First-principles data

rhombohedral AlCu [No. 166] / DFT-PBEsol / V/N 13.3 Å3/atom; vs experiment: AlCu (C2/m): volume 14.03 Å³/atom (diffraction)
tetragonal YSi$_2$ [No. 139] / DFT-r2SCAN / V/N 22.0 Å3/atom; vs experiment: YSi2 (P6/mmm): volume 17.53 Å³/atom (diffraction)
cubic CdF$_2$, biaxial ε$_∥$ = -0.8%, (001) plane / DFT (LDA) / V/N 12.4 Å3/atom; vs experiment: unstrained CdF2 (Fm-3m): volume 13.03 Å³/atom (diffraction)
t-ZrO$_2$, pressure: 5 GPa / rigid-ion Morse (force field) (remark: doubtful: this method may have relaxed the cell to another structure than the given one) / V/N 10.8 Å3/atom; vs experiment: ZrO2 (P42/nmc) at ambient pressure: volume 11.16 Å³/atom (diffraction)